Simulation summary

Experimentally, InSc3 (P63/mmc) has an ordered moment of 0.045 μB (for Sc, zero-field magnetization extrapolated to T = 0).
Task: estimate the optB88-vdW result for hexagonal InSc3.
Answer: spin moment at the Sc site 0.34 Bohr magnetons

Task: estimate the HSE06+D3 result for C15 Ni2Sc.
Answer: spin moment at the Sc site 0.22 Bohr magnetons and spin moment at the Ni site 0.21 Bohr magnetons

Task: estimate the vdW-DF2 result for Co2Sc [Fd-3m, #227].
Answer: spin moment at the Sc site 0.25 Bohr magnetons and spin moment at the Co site 1.10 Bohr magnetons

Task: estimate the rVV10 result for Sc2Al [P63/mmc].
Answer: spin moment at the Sc site 0.00 Bohr magnetons

Q: What does HSE give for C14 ScFe2 [P63/mmc]?
A: The spin moment at the Sc site is 0.80 Bohr magnetons and the spin moment at the Fe site is 3.03 Bohr magnetons.

Task: estimate the LAK result for hcp Sc [P63/mmc].
Answer: spin moment at the Sc site 0.44 Bohr magnetons

Q: What does r2SCAN+D3 give for CoSc2 [I4/mcm, #140]?
A: The spin moment at the Sc site is 0.00 Bohr magnetons and the spin moment at the Co site is 0.77 Bohr magnetons.